Q: What does GGA-PBEsol give for a (100)-oriented V2RhCoGe2 surface (Pmn2_1) (5.6 Å film)?
A: The work function is 4.60 eV.

Q: What does rev-vdW-DF2 give for a sheet of BiCrS2Br2 (Pmm2) (1 layer) (remark: doubtful)?
A: The work function is 6.33 eV.

Q: What does PW91 give for a film, in (0001) orientation, of FeCo2 (about 12 Å thick ({111} on the underlying cubic axes), with Pt for the outermost Co)?
A: The work function is 5.14 eV.

Task: estimate the GGA-PBE result for the (110) surface of RuCuAl2 (P4/mmm) (8.6 Å film).
Answer: work function 4.73 eV

Task: estimate the revPBE+D3(BJ) result for the (10-10) surface of SnGe (P-3m1) (7.4 Å film, hydrogen-capped).
Answer: work function 4.10 eV

Q: What does LDA give for a (100)-oriented surface of tin antimonide (SnSb) (P4/mmm) (9.3 Å film)?
A: The work function is 4.44 eV.

Q: What does GGA-PBEsol give for a film, in (110) orientation, of iron rhodium (FeRh) (about 10 Å thick)?
A: The work function is 4.94 eV.

Q: What does GGA-PBEsol give for a (001)-oriented InGaS3 surface (C2/m) (14.0 Å film)?
A: The work function is 5.62 eV.

Q: What does GGA-PBE give for a film, in (001) orientation, of yttrium monoantimonide (YSb) (about 12 Å thick, with Sc for the outermost Y)?
A: The work function is 4.25 eV.

Task: estimate the GGA-PBE result for a film, in (0001) orientation, of AgMg3 (about 12 Å thick).
Answer: work function 3.52 eV

Task: estimate the GGA-PBE result for the (001) surface of rock-salt ScP (Fm-3m) (15.9 Å film).
Answer: work function 4.41 eV

Task: estimate the GGA-PBEsol result for a (001)-oriented pyrite-type palladium diselenide surface (9.4 Å film).
Answer: work function 4.80 eV
Measurements on PdSe2 (puckered pentagonal layered, Pbca) find a work function of 4.88 eV (film, 20 layers, Kelvin probe force microscopy).

Q: What does GGA-PBE give for a (11-20)-oriented TaMoCN surface (P3m1) (5.9 Å film)?
A: The work function is 3.84 eV.

Task: estimate the GGA-PBEsol result for a (001) film of RuPt4 (about 14 Å thick ({110} on the underlying cubic axes)).
Answer: work function 5.02 eV

Q: What does LDA give for a sheet of TaMoSe4 (Cm) (1 layer)?
A: The work function is 5.65 eV.

Task: estimate the PBE+D3(BJ) result for a sheet of HfSnS2Se2 (P2/m) (1 layer).
Answer: work function 6.09 eV

Q: What does GGA-PBE give for a film, in (110) orientation, of titanium monoaluminide (TiAl) (about 8 Å thick ({100} on the underlying cubic axes), with Hg for the outermost Al)?
A: The work function is 4.15 eV.

Q: What does GGA-PBE give for a (001) film of In (about 7 Å thick, with Ni for the outermost In)?
A: The work function is 4.06 eV.

Task: estimate the LDA result for a (11-20)-oriented Ge4Si3C surface (P3m1) (5.6 Å film).
Answer: work function 4.92 eV

Q: What does LDA give for a (100)-oriented HfCoNiSi2 surface (I-4m2) (7.4 Å film)?
A: The work function is 4.68 eV.

Q: What does GGA-PBEsol give for a (100)-oriented WGeSi surface (C2/m) (12.0 Å film)?
A: The work function is 4.56 eV.

Task: estimate the GGA-PBEsol result for a (111)-oriented fluorite-type cobalt disilicide surface (Fm-3m) (9.2 Å film).
Answer: work function 5.22 eV
As measured, CoSi2 (Fm-3m) has a work function of 4.4 eV (approximate mid-value of reported values).

Q: What does GGA-PBE give for a (100)-oriented AlPb surface (C2/m) (10.6 Å film)?
A: The work function is 3.86 eV.

Task: estimate the GGA-PBE result for neutral germanium on the selenium site (Ge_Se) (next to 3 Sb) in a sheet of GeSb2Se2Te2 (28-atom cell) (remark: doubtful).
Answer: work function 5.62 eV

Task: estimate the LDA result for a (100)-oriented TiNbO4 surface (I-4m2) (7.8 Å film).
Answer: work function 4.15 eV

Task: estimate the LDA result for a (0001)-oriented Ag2In3 surface (P-3m1) (5.8 Å film) (remark: doubtful).
Answer: work function 4.31 eV

Q: What does r2SCAN+rVV10+SOC give for a (001)-oriented WMo2Si6 surface (C222) (13.2 Å film)?
A: The work function is 4.22 eV.

Task: estimate the PBE+D3(BJ) result for a (11-20)-oriented surface of pilsenite (Bi4Te3) (R-3m) (11.1 Å film).
Answer: work function 4.30 eV

Task: estimate the LDA result for a (110)-oriented L10 NiZn surface (11.5 Å film).
Answer: work function 4.38 eV

Task: estimate the GGA-PBEsol result for a (100)-oriented CoNiSi4 surface (C2/m) (6.2 Å film).
Answer: work function 5.06 eV

Task: estimate the GGA-PBE result for a (11-20)-oriented TaNbCN surface (P3m1) (6.0 Å film).
Answer: work function 4.18 eV

Q: What does GGA-PBE give for the (110) surface of B2 YAu (Pm-3m) (5.1 Å film)?
A: The work function is 3.30 eV.